According to DFT-PBEsol, LiAgIn₂Se₄ [I4̄] (remark: without LO-TO splitting) has an ω_max(Γ) of 334 cm^-1.
At the rVV10 level, C6H6N2O2 [Pna21] (remark: without LO-TO splitting) shows an ω_max(Γ) of 3354 cm^-1.
At the DFT (r2SCAN) level, antiperovskite Ba3SnO [Pm-3m] (-3% uniaxial strain along [001]) (remark: without LO-TO splitting) shows an ω_max(Γ) of 217 cm^-1.
At the DFT-PBEsol level, ordered SrTe₀.₇₅S₀.₂₅ [Pm3̄m] (uniaxial [001] strain of +2%) (remark: without LO-TO splitting) shows an ω_max(Γ) of 150 cm^-1.
At the DFT-PBEsol level, KLuO₂ [P6₃/mmc] (remark: without LO-TO splitting) shows an ω_max(Γ) of 499 cm^-1.
At the SevenNet-l3i5 (machine-learned potential) level, Mn3Fe7Pt2Pd2 [P4mm] (remark: not the ground state; without LO-TO splitting) shows an ω_max(Γ) of 370 cm^-1.
At the rVV10 level, C₁₈H₁₀Te₂ [P2₁/c] (remark: without LO-TO splitting) shows an ω_max(Γ) of 3118 cm^-1.
According to SevenNet-l3i5 (machine-learned potential), Ca₂IrO₄ [I4/mmm] (remark: without LO-TO splitting) has an ω_max(Γ) of 776 cm^-1.
According to PET-MAD-S 1.6 (machine-learned potential), Rb₂CaF₂I₂ [I4/mmm] (remark: without LO-TO splitting) has an ω_max(Γ) of 239 cm^-1.
At the rVV10 level, carbon oxysulfide [R3m] (remark: without LO-TO splitting) shows an ω_max(Γ) of 1962 cm^-1. As measured, COS (R3m) has a highest zone-centre phonon of 2004 cm⁻¹ (film, 65 K, infrared transmission at normal incidence).
At the HSE03 level, cadmium manganite [Imma] (remark: without LO-TO splitting) shows an ω_max(Γ) of 648 cm^-1.
According to DFT-PBEsol, MgSnS₂ [P4/nmm] (remark: without LO-TO splitting) has an ω_max(Γ) of 398 cm^-1.
At the PET-OMat-S (machine-learned potential) level, Pb₃Hg₂S₄Se [R3m] (remark: without LO-TO splitting) shows an ω_max(Γ) of 225 cm^-1.
According to MACE-MPA-0 (machine-learned potential), Mn₇PdN₂ [P4/mmm] (remark: not the ground state; without LO-TO splitting) has an ω_max(Γ) of 593 cm^-1.
According to PET-MAD-S 1.6 (machine-learned potential), Sc₂Ti₂BiSb [I4mm] (remark: without LO-TO splitting) has an ω_max(Γ) of 235 cm^-1.
According to SevenNet-l3i5 (machine-learned potential), Co₄CuAl₃ [R3̄m] (remark: without LO-TO splitting) has an ω_max(Γ) of 350 cm^-1.
At the PET-MAD-S 1.6 (machine-learned potential) level, CsY₂TlS₄ [P6̄m2] (remark: without LO-TO splitting) shows an ω_max(Γ) of 308 cm^-1.
According to PET-MAD-S 1.6 (machine-learned potential), Nb6ZnBi2 [P-62m] (remark: without LO-TO splitting) has an ω_max(Γ) of 291 cm^-1.
At the DFT-PBEsol level, Rb2KYF6 [Fm-3m] (remark: without LO-TO splitting) shows an ω_max(Γ) of 501 cm^-1.
According to DFT-PBEsol, anatase titania (biaxial ε_∥ = -2%, (001) plane) (remark: without LO-TO splitting) has an ω_max(Γ) of 669 cm^-1. Measurements on unstrained TiO2 (anatase, I41/amd) find a highest zone-centre phonon of 639 cm⁻¹ (powder, Raman).
According to DFT-PBEsol, Ti6N6TeS2 [P-31m] (remark: without LO-TO splitting) has an ω_max(Γ) of 668 cm^-1.
According to hybrid DFT (HSE06), LaLiIn₅ [P4/mmm] (remark: without LO-TO splitting) has an ω_max(Γ) of 348 cm^-1.
According to DFT-PBEsol, Zn3Hg2STe4 [R3m] (remark: without LO-TO splitting) has an ω_max(Γ) of 260 cm^-1.
According to DFT-PBEsol, Cd₄MgIn₃ [R3̄m] (remark: without LO-TO splitting) has an ω_max(Γ) of 156 cm^-1.